{"formula": "stannite-type copper magnesium tin sulfide", "case": "(001) slab", "xc": "r²SCAN", "remark": "may be polar", "surface energy [J/m2]": 1.09}
{"formula": "Sc5ZrC4", "sg": "#12", "xc": "r²SCAN", "density [g/cm³]": 3.84, "energy above competing phases [meV/atom]": 51, "cohesive energy [eV/atom]": 6.26, "states at Fermi level [per eV per atom]": 0.10}
{"formula": "RbYP2O7", "sg": "#14", "case": "(100) slab", "xc": "r²SCAN", "surface energy [J/m2]": 0.65}
{"formula": "neodymium phosphate", "sg": "#180", "xc": "r²SCAN", "energy of formation [eV/atom]": -3.23, "measured": "NdPO4 (monazite, P21/c): formation enthalpy = -1965 kJ/mol, or -3.394 eV/atom (powder, 298.15 K, high temperature drop solution calorimetry)"}
{"formula": "Ta6CN2", "sg": "#162", "case": "neutral missing N atom", "xc": "r²SCAN", "change of the net moment by a vacancy [μB]": 0.00}
{"formula": "ordered Cd0.25Zn0.75S", "sg": "#215", "xc": "r²SCAN+rVV10", "volume [Å³/atom]": 20.7}
{"formula": "Ca3MoO6", "sg": "#14", "xc": "r²SCAN", "density [g/cm³]": 4.06, "energy above competing phases [meV/atom]": 8, "cohesive energy [eV/atom]": 5.83}
{"formula": "La27RhPt17", "sg": "P1", "xc": "r²SCAN", "bulk modulus [GPa]": 63}